DFT results

optPBE-vdW gives TaS2 (Cm) an average volume per atom of 20 Å³/atom. When TaS2 (Fmm2) is measured, the volume is 35.06 Å³/atom (diffraction). DFT (r2SCAN) predicts that Ba₂N₂H (C2/c) (+2% equibiaxial strain in (001)) has a unit-cell edge length a of 14.46 Å, a unit cell dimension b of 4.335 Å, a cell length c of 6.987 Å, a density of 4.731 g/cc, a ⟨dNN⟩ of 2.123 Å and a shortest N–X distance (X in the first shell) of 1.280 Å. hybrid DFT (HSE06) gives CuInSTe (I212121) a calculated energy band gap of 0.8 eV. DFT (r2SCAN) predicts that RuCu₅ (R32) has a D(E) averaged from about 0.2 eV below to about 0.2 eV above EF of 0.765 states/eV per atom, a direction-averaged Drude plasma frequency of 3.072 eV, an in-plane Drude plasma frequency of 3.304 eV, an intraband plasma frequency ωp (E ∥ c) of 2.547 eV, a mean ρ0 × λ over crystal directions of 13.78 10⁻¹⁶ Ω m² and a basal-plane resistivity scaling figure of merit (ρ0λ) of 12.27 10⁻¹⁶ Ω m². hybrid DFT (HSE06) gives NbFeIrNi (P2/m) a D(E) averaged from about 0.4 eV below to about 0.4 eV above EF of 0.360 states/eV per atom, a near-EF spin polarization of -27.40 % and a maximum local spin moment of 2.999 μB. DFT-PBEsol gives Al₆PSb₅ (P3m1) a K0 of 57 GPa. DFT (r2SCAN) predicts that La₂PdSi₃ (C2) has an average volume per atom of 22 Å³/atom. DFT-PBEsol predicts that WPd₂ (Immm) (+1% equibiaxial strain in (001)) (remark: without LO-TO splitting) has an ω_max(Γ) of 229 cm⁻¹. DFT (r2SCAN) predicts that InAsO₄ (I4₁/amd) has a me* of 0.25 m₀. DFT (r2SCAN) gives Cu₂ZnI₄ (I4̄2m) a formation energy per atom of -0.5 eV/atom. AM05+U predicts that Cd₂MgHg₂ZnS₆ (Cm) (-1% equibiaxial strain in (001)) has a calculated minimum direct band gap of 0.886 eV. vdW-DF2 predicts that AcAg2BS4 (I222) has a formation energy per atom of -1.0 eV/atom. hybrid DFT (HSE06) predicts that MgPbSn₂S₃Se (Pm) has a calculated energy band gap of 0.2 eV. MACE-MPA-0 (machine-learned potential) predicts that TaVGe₂Si₂ (C2/m) has a Voigt–Reuss–Hill shear modulus of 103.3 GPa, a Hill Young's modulus EH of 254.7 GPa, a Voigt-Reuss-Hill Poisson ratio ν_VRH of 0.233, a polycrystalline longitudinal sound velocity of 6.031 km s⁻¹, a shear sound speed (polycrystalline) of 3.557 km s⁻¹ and a θD^el of 479.1 K. DFT (r2SCAN) gives Al₄AsTe₃ (I4/mmm) a formation energy per atom of -0.2 eV/atom. r2SCAN+D3(BJ)-ATM predicts that CuGeSbTe (R3m) has a calculated energy band gap of 0.0 eV. DFT (r2SCAN) gives Hf₃Si₂ (P4/mbm) (-2% equibiaxial strain in (110)) (remark: without LO-TO splitting) an ω_max(Γ) of 445 cm⁻¹. r2SCAN+D3(BJ)-ATM gives CuHg2GaTe4 (I-42m) an average volume per atom of 31 Å³/atom. PET-MAD-S 1.6+D3(BJ) (machine-learned potential) predicts that In₂Ga₂S₃Se (P3m1) (remark: without LO-TO splitting) has an ω_max(Γ) of 332 cm⁻¹. hybrid DFT (HSE06) gives Sn₃SiO₈ (Cmmm) a calculated minimum direct band gap of 3.228 eV. DFT (r2SCAN) gives HfTi₂SiC₄ (P3m1) (+1.6% equibiaxial strain in (0001)) a lattice strain Δd/d0 of the (0001) planes of -1.804 %. DFT-PBEsol gives K3Tl2InI6 (Cm) a formation energy per atom of -1.1 eV/atom. HSEsol gives YAu₂Si₂ (I4/mmm) a D(E) averaged from about 0.2 eV below to about 0.2 eV above EF of 0.189 states/eV per atom. RPA@r2SCAN predicts that Ta2V3Mn (R-3m) has a formation energy per atom of -0.2 eV/atom.